the titanium iridium silicide Ti3IrSi4 (space group #6) (-1% biaxial strain in the (001) plane) was studied in MACE-MPA-0 (machine-learned potential), where its volume per atom equals 14.2 Å³/atom.

Ga3PAs2 (space group #44) (-0.75% uniaxial strain along [001]) was studied in PET-OMAD-S (machine-learned potential), where its lowest zone-centre optic mode frequency (negative when imaginary) equals 70.49 cm⁻¹.

Within DFT-r2SCAN, tetragonal BaTiO3 (space group #99) (+2% biaxial strain in the (001) plane) is found to have an energy relative to the unstrained structure of 8.745 meV per atom and a half-trace of the in-plane stress tensor (compression negative) of 5.403 GPa.

Within revPBE, SnHfSiO6 (space group #3) is found to have a volume per atom of 20.7 Å³/atom.

K2BaGeO4 (space group #82) (at 3 GPa) was studied in HSE06@PBE, where its computed band-gap energy equals 4.88 eV.

Within r²SCAN+rVV10, the magnesium vanadium nitride Mg4VN4 (space group #215) (+1.2% biaxial strain in the (001) plane) is found to have a mean density of states in a window of roughly ±0.2 eV centred on E_F of 0.311 states/eV per atom, a spin polarisation near the Fermi level of 100 % and a largest on-site spin moment of 1.126 μ_B.

Within GW (G0W0 from PBE), MgSiN2 (space group #156) is found to have a computed band-gap energy of 3.03 eV. In the lab, MgSiN2 (wurtzite-type superstructure, orthorhombic, Pna21) shows a band gap of 5.6 eV (powder, X-ray absorption and emission spectroscopy).

Within DFT-r2SCAN, the gallium aluminum oxide GaAlO3 (space group #155) (R32 order with 12% unlike pairs) (remark: doubtful: it includes the strain energy of another functional's geometry) is found to have an energy relative to the R32 ordering with 75% unlike pairs of 0.142 meV per atom.